DFT results

- N₂O₂S₃ (C2/c, no. 15): r²SCAN+D3(BJ) volume 16.6 Å^3/atom
- Ba₅OSb₂Se (P4/mmm, no. 123): SevenNet-0 (machine-learned potential) volume 38.6 Å^3/atom
- GaAlPAs (Pmm2), +2.25% biaxial strain in the (100) plane: DFT-LDA volume 21.8 Å^3/atom
- zircon (O₄SiZr), (110) in-plane biaxial strain of +2%: r²SCAN volume 11.1 Å^3/atom; vs lab value: unstrained O4SiZr (I41/amd): volume = 10.94 Å³/atom (diffraction)
- Br₂H₂OSZr₂ (Pm, no. 6): DFT-LDA volume 16.3 Å^3/atom
- Zn4SiGe3O12 (Cm), +3% biaxial strain in the (010) plane: PET-OMAD-S (machine-learned potential) volume 13.9 Å^3/atom
- MgGaAlSe3Te (P1): GGA-PBEsol volume 26.7 Å^3/atom
- HNZr (P4₂/mmc, no. 131): OFR2 volume 10.4 Å^3/atom
- NiPrRhSbSn (P4/nmm, no. 129): GGA-PBEsol volume 19.6 Å^3/atom
- Mg₄O₇Zn₃ (R3m, no. 160), (112̄0) in-plane biaxial strain of -4.5%: GGA-PBEsol volume 9.0 Å^3/atom
- HgSe₄Zn₃ (Pmm2, no. 25), Pmm2 ordered phase: SevenNet-0 (machine-learned potential) volume 25.3 Å^3/atom
- Fe₃Ni₅ (R3̄m, no. 166), (0001) in-plane biaxial strain of -1.6%: r²SCAN volume 10.8 Å^3/atom
- BF₂ (P2₁/c, no. 14), at 0.5 GPa: PET-OMat-S+D3(BJ) (machine-learned potential) volume 13.5 Å^3/atom; vs lab value: BF2 (P21/c) at ambient pressure: volume = 14.07 Å³/atom (diffraction)
- Cr₃Mo₂W₆ (C2/m, no. 12): HISS volume 14.6 Å^3/atom
- C₂SiZr (P3m1, no. 156), (0001) in-plane biaxial strain of +0.75%: MACE-MPA-0 (machine-learned potential) volume 13.6 Å^3/atom
- 27H-SiC (P3m1), -0.5% uniaxial strain along [11-20]: r²SCAN+D4 volume 10.2 Å^3/atom; vs lab value: unstrained SiC (R3m): volume = 10.33 Å³/atom (diffraction)
- SZn (Pm3̄m, no. 221): mBEEF volume 15.9 Å^3/atom; vs lab value: SZn (P63mc): volume = 19.81 Å³/atom (diffraction)
- As₂Se₃ (P3̄m1, no. 164): HSE06+D3(BJ) volume 21.9 Å^3/atom; vs lab value: As2Se3 (P21/c): volume = 25.93 Å³/atom (diffraction)
- Y6Cu6InGe2 (C2/m), at 10 GPa: r²SCAN volume 18.2 Å^3/atom
- CdHg3S4 (R3m), +0.8% uniaxial strain along [1-100]: Stillinger-Weber (force field) volume 25.1 Å^3/atom
- In₂Mg₃Pt₂ (R3̄m, no. 166): MACE-MPA-0 (machine-learned potential) volume 19.6 Å^3/atom
- C₄HfSi₂W (P3m1, no. 156), P3m1 chemical order, 30% hetero-pairs: PET-OMAD-S (machine-learned potential) volume 12.3 Å^3/atom
- Mg₅Se₃Te₄Zn₂ (R3m, no. 160): PET-OMat-S+D3(BJ) (machine-learned potential) volume 28.5 Å^3/atom
- AlB₃NP₃ (Amm2, no. 38): GFN1-xTB (tight binding) volume 12.2 Å^3/atom